Formula & Symmetry & Case & Theory & Remark & Result & observed \\
\hline
La2Bi intermetallic & I4/mmm & - & AM05 & - & mean atomic volume 33.5 Å³ per atom & - \\
spinel N4Sn3 & - & V_{N} (q = 0) defect, 28-atom cell & mBJ & - & theoretical largest energy gap near the Fermi level 0.642 eV; theoretical occupied-unoccupied gap 0.000 eV & undoped N4Sn3 (γ, spinel, Fd-3m): band gap = 1.55 eV \\
S7Se2 & P1 & - & PBEsol+D3 & - & theoretical band gap Eg 1.36 eV & - \\
C15 Cu2Mg & - & Li_{Cu} defect, 1 in 16 & GGA-PBE & - & a-axis lattice constant 7.064 Å; ⟨d⟩ from the doped site to its 6 NNs 2.495 Å; per-atom volume change ΔV/V0 0.611 % & - \\
ordered Hf0.75Zr0.25O2 & I-42m & V_{Hf} (q = 0) defect (site 1 of 2), 24-atom cell & GGA-PBEsol & - & theoretical largest energy gap near the Fermi level 3.581 eV; theoretical occupied-unoccupied gap 0.000 eV & - \\
Ca2ZnN2 (calcium zinc nitride) & I4/mmm & Zn_{Ca} (q = 0) defect, 25-atom cell & GGA-PBEsol & - & mean radial displacement of the defect's first coordination shell (positive outward) -0.073 Å; greatest distance moved by any host atom 0.080 Å & - \\
InGa2Al3As4P2 & P1 & - & HSEsol & doubtful: it includes the strain energy of another functional's geometry & formation energy referenced to the P1 phases of InGa2Al3As6 and InGa2Al3P6 8.410 meV atom⁻¹ & - \\
ordered AlAs0.75Sb0.25 & Cm & (010) facet, 6.2 Å film & r²SCAN & - & electron affinity χ 4.97 eV & - \\
MgYAg & P31m & neutral Y vacancy, 27-atom cell, from the pure elements & MACE-MPA-0 (machine-learned potential) & - & energy of formation 2.16 eV & - \\
anatase-type IrO2 & - & - & r²SCAN & - & a-axis lattice constant 3.886 Å; length of lattice vector c 9.577 Å & - \\
TiNiSi2 (titanium nickel silicide) & P4/mmm & V_{Ti} (q = 0) defect, 32-atom cell, from the pure elements & GGA-PBEsol & - & energy of formation 1.69 eV & - \\
Mo3S4Te4W & P3m1 & P_{S} defect (site 3 of 4), 1 in 16 & r²SCAN & doubtful & total magnetic moment per cell 0.211 Bohr magnetons; largest local magnetic moment (spin contribution) 0.031 Bohr magnetons & - \\
Sn4S3Se2Te3 & Pm & Br substituting for Se (site 1 of 2), 1 in 4 & rVV10 & - & electronic density of states near the Fermi level (within about 0.4 eV) 0.297 states/eV per atom & - \\
trigonal Te & P3221 & - & r²SCAN & doubtful: the gap is so narrow that the bands may be crossed or inverted & theoretical direct band gap 0.132 eV & band gap = 0.33 eV (298 K) \\
Ga4TeSe3 & P3m1 & As substituting for Se (site 2 of 3), 16.7% As & LDA & doubtful & total magnetic moment per cell 0.004 Bohr magnetons; largest local magnetic moment (spin contribution) 0.001 Bohr magnetons & - \\
SnSiO4 & P2 & Sb substituting for Sn (site 2 of 2), 1 in 6 & GGA-PBE & - & substitution energy E_sub 1.28 eV & - \\
AlGaAs2 & P4/mmm & - & GGA-PBE & - & electronic density of states near the Fermi level (within about 0.2 eV) 0.528 states/eV per atom & - \\
rock-salt SrTe & - & (110) facet, 4.8 Å film & RPBE & - & electron affinity χ 2.29 eV & SrTe (Fm-3m): electron affinity = 2.4 eV (temperature dependence of conductivity and thermionic emission) \\
CaZrO3 & P3m1 & - & LAK & - & theoretical band gap Eg 4.24 eV & - \\
Hg5SSe4 & R3m & - & GGA-PBEsol & - & elastic tensor component C44 12.48 GPa; Poisson's ratio νH in the Hill approximation 0.374; longitudinal wave speed cL in a polycrystal 3.016 km/s; transverse sound velocity vt of the polycrystalline aggregate 1.351 km/s; Debye characteristic temperature from elastic data 148.9 K & - \\
O3-type CrNaS2 & - & V_{S} (q = 0) defect, 28-atom cell, from the pure elements & r²SCAN & - & energy of formation 3.73 eV & - \\
W5Ge3 (tungsten germanide) & P6_3/mcm & V_{W} (q = 0) defect (8-fold site), 32-atom cell, Ge-rich & LDA & doubtful: it includes the strain energy of another functional's geometry & energy of formation -0.79 eV & - \\
Ba2TiPbO6 & P4mm & - & GGA-PBE & - & bulk modulus 103 GPa & - \\
epsilon-NTi2 & P4_2/mnm & - & GGA-PBEsol & - & electronic density of states near the Fermi level (within about 0.2 eV) 0.484 states/eV per atom & - \\
cubic SrF2 & Fm-3m & (110) surface, 16.3 Å film & GGA-PBEsol & - & theoretical band gap Eg 5.61 eV & - \\
WTaSi4 (tungsten tantalum silicide) & Cmmm & (100) facet, 6.9 Å film & PET-OMat-S (machine-learned potential) & - & E_surf 1.98 J m⁻² & - \\
Co2NiSi6 (cobalt nickel silicide) & P-3m1 & As_{Si} defect (next to 4 Co), 4.17% As & GGA-PBEsol & doubtful & electronic density of states near the Fermi level (within about 0.4 eV) 0.215 states/eV per atom & - \\
TiNbSi2 (titanium niobium silicide) & Immm & As_{Si} defect, under +0.5% of biaxial strain in the (001) plane (on the ordered crystal's own axes), 25% As & rSCAN & - & electronic density of states near the Fermi level (within about 0.4 eV) 0.482 states/eV per atom & - \\
Al6AsP4Sb & Cm & - & GGA-PBE & doubtful & harmonic mean of the directional hole effective masses 0.470 m0 & - \\
Li2TaSbO6 & R-3 & (11-20) surface, 7.8 Å film & GGA-PBE & - & theoretical direct band gap 2.051 eV & - \\
stannite CdCu2GeSe4 & - & (100) facet, 11.5 Å film & r²SCAN & - & E_vac − E_VBM 5.83 eV & - \\
Au & Fm-3m & (001) surface, 10.2 Å film & GGA-PBEsol & - & average nearest-neighbor distance 2.864 Å; extent of the slab's atomic coordinates along the surface normal 8.082 Å; smallest interatomic separation 2.858 Å & - \\